DFT results

InGaAl2O6 (space group R3m), Mg substituting for Ga, 1 in 4 by r²SCAN => net spin moment of the cell 0.997 μB, largest spin moment on one atom 0.471 μB
InGaAl4As6 (space group P3m1), neutral As-on-Ga antisite, 48-atom cell by HSE => calculated widest gap near the Fermi level 0.425 eV, calculated gap between filled and empty levels 0.425 eV, net spin moment of the cell 0.000 μB, largest spin moment on one atom 0.000 μB
GdHg, (110) surface slab, about 13 Å thick, with La for the outermost Gd by GGA-PBEsol => work function 3.13 eV
cubic barium difluoride (space group No. 225), (110)-oriented surface, 6.5 Å film by PBEsol+D3 (remark: doubtful: the pseudopotential, basis or grid may have caused an error) => calculated smallest direct gap 6.274 eV [measured: bulk BaF2 (Fm-3m): smallest direct gap 11.0 eV (far-UV reflectance)]
Mo4S2Se3Te3 (space group P1), Bi substituting for Te (site 2 of 3), 1 in 6 by rVV10 (remark: doubtful: it relaxed to a cell whose proportions differ from the given one's by over 8%) => substitution energy 1.19 eV
Ga7SeN8 (space group No. 8), far pair by GGA-PBEsol => interaction energy of the pair (negative for attraction) -0.604 eV
Cd7Se2Te5 (space group No. 160) by r²SCAN => lattice constant a 4.554 Å, lattice constant c 78.00 Å
MgScNiCu (space group No. 216), (110)-oriented surface, 8.8 Å film by HSEsol => calculated band gap 0.00 eV
Fe2Co3, (0001) surface slab, about 10 Å thick ({111} on the underlying cubic axes) by HISS (remark: not the ground state; doubtful) => work function 4.92 eV
LaNi4Si (space group No. 65), neutral Si-site vacancy, 36-atom cell, from the pure elements by r2SCAN+SOC => formation energy 3.22 eV
Bi2Ge3O9 (space group P63/m), In substituting for Ge, 1 in 6 by HSE (remark: doubtful: it includes the strain energy of another functional's geometry) => substitution energy 3.72 eV
Mg6IrPd2 (space group No. 164) by SevenNet-l3i5 (machine-learned potential) => elastic constant C44 4.56 GPa, Poisson's ratio (Hill average) 0.423, longitudinal speed of sound in a polycrystal 3.938 km/s, transverse speed of sound in a polycrystal 1.435 km/s, elastic Debye temperature 186.8 K
W2CoNi (space group No. 12) by GGA-PBEsol => lattice constant a 8.690 Å, lattice constant b 2.769 Å, lattice constant c 4.493 Å, density 15.24 g/cm³, mean distance to the nearest neighbour 2.617 Å, β of the conventional cell 102.0 °
CsRbCa2Bi2 (space group P4mm) by MS0 => calculated widest gap near the Fermi level 1.247 eV, calculated gap between filled and empty levels 1.247 eV
YF3 (yttrium(III) fluoride) (space group No. 165) by r²SCAN => lattice constant a 6.765 Å, lattice constant c 6.951 Å
TiNb3C2As2 (space group P3m1) by PET-MAD-S 1.6 (machine-learned potential) => elastic constant C44 149.7 GPa, Poisson's ratio (Hill average) 0.238, longitudinal speed of sound in a polycrystal 6.722 km/s, transverse speed of sound in a polycrystal 3.942 km/s, elastic Debye temperature 538.7 K
Y4Sc3 (space group No. 139), (101)-oriented surface, 13.6 Å film by r²SCAN (remark: doubtful: it includes the strain energy of another functional's geometry) => surface energy 1.12 J/m²
hcp Ba (space group P63/mmc), (10-10) surface, 7.5 Å film by HSE => density of states within about 0.2 eV of the Fermi level 1.889 states/eV per atom
MgCu2GeSe4 (space group No. 121) by r2SCAN+D3(BJ) => hole mass (harmonic mean over directions) 0.272 m_e
gray As (space group R-3m), Sn substituting for As, 1 in 54 by PET-OMAD-S+D3(BJ) (machine-learned potential) (remark: doubtful: it relaxed to a cell whose proportions differ from the given one's by over 8%) => substitution energy -0.07 eV
CePdAl3 (space group I4mm), (100) surface, 10.6 Å film by GGA-PBEsol => surface energy 1.54 J/m²
BaV2O6 (barium metavanadate) (space group No. 12), (010)-oriented surface, 5.6 Å film by HISS (remark: doubtful: it includes the strain energy of another functional's geometry) => surface energy 0.18 J/m²
Sr2CaMgCl8 (space group No. 71) by HSE => volume 29.4 Å³ per atom
Ti2Ag5 (space group I4/mmm), (110) surface, 8.2 Å film by EAM (force field) => surface energy 1.10 J/m²